Bi₂AuAlSe₅ (P3m1); DFT (PBEsol) (remark: doubtful); density of states within about 0.2 eV of the Fermi level 0.150 states/eV per atom
trigonal Te (P3121), +0.75% shear strain between [1-100] and [11-20]; DFT (LDA); lowest optical phonon at the zone centre (negative if imaginary) 79.15 cm⁻¹
TiO₂ (P3₁21), +1% uniaxial strain along [0001]; rSCAN; mean electron mass 1.22 m_e; vs measured: unstrained TiO2 (anatase, I41/amd): electron mass = 1 m_e (approximate)
AuInTe₂ (P3m1); DFT (PBEsol); density of states within about 0.2 eV of the Fermi level 0.243 states/eV per atom
GaAlNP (Pmm2); PET-OMat-S (machine-learned potential) (remark: without LO-TO splitting); top optical phonon 547 cm-1
GaBNP (P3m1), at 15 GPa; PBE0@PBE; calculated band gap 2.28 eV
ZnSiO3 (C2/m), +3% uniaxial strain along [010], other dimensions held; rigid-ion Morse (force field) (remark: doubtful: it relaxed to a cell whose proportions differ from the given one's by over 8%); energy relative to the unstrained cell 7.894 meV/atom; uniaxial stress, positive in tension 7.473 GPa
MgPbHfTiO₆ (F4̄3m); DFT (PBE); mean electron mass 0.45 m_e
Mo2Se3Te (P3m1), -1.2% biaxial strain in the (0001) plane; PBE+D3(BJ); volume 20.4 Å³/atom
MnP-type PtGe, -0.5% biaxial strain in the (001) plane; SevenNet-0 (machine-learned potential); volume 16.8 Å³/atom; vs measured: unstrained PtGe (Pnma): volume = 16.08 Å³/atom (diffraction)
VAu₄ (I4/m); DFT (LDA); density of states within about 0.2 eV of the Fermi level 0.950 states/eV per atom; spin polarisation near the Fermi level 75.03 %; largest spin moment on one atom 1.737 μB; vs measured: ordered moment = 1 μB (for V, pulsed-field magnetization)
LaNdCuO₄ (I4mm), -0.8% uniaxial strain along [110]; DFT (PBE); mean transverse strain 0.260 %
ordered Si₀.₅Ge₀.₅ (P6̄m2), +0.8% biaxial strain in the (10-10) plane; CHGNet 0.3.0 (machine-learned potential); energy relative to the unstrained cell 0.692 meV/atom; mean in-plane stress, positive in tension 0.594 GPa
Ti₃Ta₃Al₂C₄ (P3̄m1), +3% shear strain between [1-100] and [0001]; DFT (PBEsol); mean distance to the nearest neighbour 2.224 Å; shortest distance from Ta to its first shell of neighbours 2.128 Å; longest distance from Ta to its first shell of neighbours 2.228 Å
CoCuSn₂ (P3̄m1), -2.4% biaxial strain in the (11-20) plane; DFT (PBEsol); lattice constant a 3.929 Å; lattice constant c 4.922 Å; density 8.866 g/cm³; mean distance to the nearest neighbour 2.505 Å; shortest distance from Cu to its first shell of neighbours 2.461 Å; longest distance from Cu to its first shell of neighbours 2.660 Å
ScF3 (Pm-3m); LDA+SOC (remark: doubtful: it includes the strain energy of another functional's geometry); energy of formation -4.16 eV/atom; vs measured: formation enthalpy = -396 kcal/mol (298 K)
TiWO₅ (Amm2); DFT (LDA); volume 12.6 Å³/atom
C15b HfNi₅; DFT (LDA); density 11.33 g/cm³; mean distance to the nearest neighbour 2.425 Å; lattice constant a 6.516 Å; mean distance from the Hf site to its 16 nearest neighbours 2.733 Å; vs measured: a = 6.69 Å (fcc)
CoCu₃ (R3̄m), -4.5% biaxial strain in the (11-20) plane; DFT (PBEsol); density of states within about 0.2 eV of the Fermi level 0.672 states/eV per atom; mean Fermi velocity 4.120 10⁵ m/s; spin polarisation near the Fermi level -49.93 %; largest spin moment on one atom 1.426 μB; energy relative to the unstrained cell 45.75 meV/atom; mean in-plane stress, positive in tension -15.13 GPa
B₂NP (Cmm2), at 1 GPa; r²SCAN+D3(BJ); lattice constant a 2.818 Å; lattice constant b 7.038 Å; lattice constant c 5.013 Å; density 2.225 g/cm³; mean distance to the nearest neighbour 1.555 Å; shortest distance from B to its first shell of neighbours 1.451 Å
Ba₃Ti₂SnO₉ (Cmmm), -1% biaxial strain in the (001) plane; DFT (PBE); calculated smallest direct gap 2.359 eV
Ta₂CSi (R3̄m); DFT (PBEsol); density of states within about 0.2 eV of the Fermi level 0.644 states/eV per atom; mean Fermi velocity 5.252 10⁵ m/s
TiNb₃ (P2/m); DFT (PBEsol); density of states within about 0.2 eV of the Fermi level 1.540 states/eV per atom
ordered Sn₀.₅Ge₀.₂₅Si₀.₂₅O₂ (I4̄), +1.5% biaxial strain in the (100) plane; DFT (PBEsol) (remark: doubtful); hole mass (harmonic mean over directions) 0.843 m_e